DFT results

r²SCAN predicts that B₃As₂Sb in #119 (under biaxial strain of +2% in the (001) plane) has a lattice constant a of 3.564 Å, a lattice constant c of 14.72 Å, a density of 5.397 g/cm³, a mean distance to the nearest neighbour of 2.144 Å, a shortest distance from As to its first shell of neighbours of 2.123 Å and a longest distance from As to its first shell of neighbours of 2.130 Å. r²SCAN predicts that Co2Ir in P-6m2 (remark: not the ground state; doubtful) has a bulk modulus of 264 GPa. HSE gives ScMo₅ in #65 an energy of formation of 0.0 eV/atom. GGA-PBEsol gives BaSr₂Si₆ in #148 an energy of formation of -0.4 eV/atom. r²SCAN predicts that V₂Sn in #139 has a volume of 16 Å³/atom. B3LYP gives ZnTlAlSe₃Te in #1 (under biaxial strain of -1.5% in the (001) plane) a volume of 29 Å³/atom. HSE predicts that In₂Al₂P₃As in #160 has an energy of formation of -0.5 eV/atom. Stillinger-Weber (force field) predicts that Cd₄ZnSeTe₄ in #160 has a lowest optical phonon at the zone centre (negative if imaginary) of 30.36 cm⁻¹. GGA-PBEsol predicts that BaPtInSn₂ in #44 has a density of states within about 0.2 eV of the Fermi level of 0.402 states/eV per atom, a shear modulus (Hill average) of 27.23 GPa, a Young's modulus (Hill average) of 71.96 GPa, a Poisson's ratio (Hill average) of 0.321, a longitudinal speed of sound in a polycrystal of 3.460 km/s and a transverse speed of sound in a polycrystal of 1.776 km/s. MACE-MPA-0 (machine-learned potential) predicts that NiCr₂SnO₆ in #146 has a shear modulus (Hill average) of 89.05 GPa, a Young's modulus (Hill average) of 231.6 GPa, an elastic constant C11 of 323.3 GPa, an elastic constant C12 of 149.7 GPa, an elastic constant C13 of 135.3 GPa and an elastic constant C33 of 263.2 GPa. GGA-PBEsol predicts that ZnO (zinc oxide) in #156 (remark: without LO-TO splitting) has a top optical phonon of 539 cm-1. Measurements on ZnO (P63mc) find a highest zone-centre phonon of 551.7 cm⁻¹ (single crystal, 10 K, inelastic neutron scattering). r²SCAN gives Ti4C2SbP in P-6m2 a resistivity from phonons at 300 K (in the basal plane) of 43.20 μΩ cm, a resistivity from phonons at 300 K (along c) of 145.8 μΩ cm, an electron-phonon coupling constant λ of 0.794 and an electrons' mean free path at 300 K of 3.251 nm. GGA-PBEsol predicts that SrCa3O4 in P-43m has a shear modulus (Hill average) of 17.97 GPa, a Young's modulus (Hill average) of 50.04 GPa, a highest zone-centre vibration of the computed cell of 444.2 cm⁻¹, an energy of mixing from CaO and SrO in the F-43m structure of 10.24 meV/atom, a Poisson's ratio (Hill average) of 0.392 and a longitudinal speed of sound in a polycrystal of 5.724 km/s. vdW-DF-C09 gives LaCu₂InO₄ in #164 (remark: doubtful: the gap is so narrow that the bands may be inverted) a hole mass (harmonic mean over directions) of 1.907 m_e. r²SCAN-L predicts that Ti₂NbGe₆ in #21 has an energy of formation of -0.3 eV/atom. DFT-LDA gives Ag₇Sn in #225 (under biaxial strain of +0.5% in the (111) plane) a density of states within about 0.2 eV of the Fermi level of 0.245 states/eV per atom, an energy relative to the unstrained cell of 0.571 meV/atom and a mean in-plane stress, positive in tension of 1.084 GPa. GGA-PBEsol gives Pd₂GeSb in #26 a bulk modulus of 116 GPa. r²SCAN predicts that HfTaAu in #129 has a resistivity times mean free path, ρλ (along c) of 24.38 10⁻¹⁶ Ω m². HSE predicts that Cs5K3S2Se2 in Cm has a computed band gap of 2.8 eV. GGA-PBEsol predicts that YLuInO₂ in #107 has an elastic constant C33 of 67.67 GPa, an elastic constant C44 of 22.84 GPa, a Poisson's ratio (Hill average) of 0.266, a longitudinal speed of sound in a polycrystal of 3.853 km/s, a transverse speed of sound in a polycrystal of 2.175 km/s and an elastic Debye temperature of 267.8 K. GGA-PBEsol gives Pt₂IrAg in #47 (remark: without LO-TO splitting) a top optical phonon of 196 cm-1. HSE gives Mg₂Hg₂SSe₃ in #156 a computed smallest direct gap of 1.027 eV. HSE gives Mo₄CoSi in #97 a density of states within about 0.2 eV of the Fermi level of 0.708 states/eV per atom. r²SCAN predicts that TiPtCuAl in #216 has a volume of 14 Å³/atom.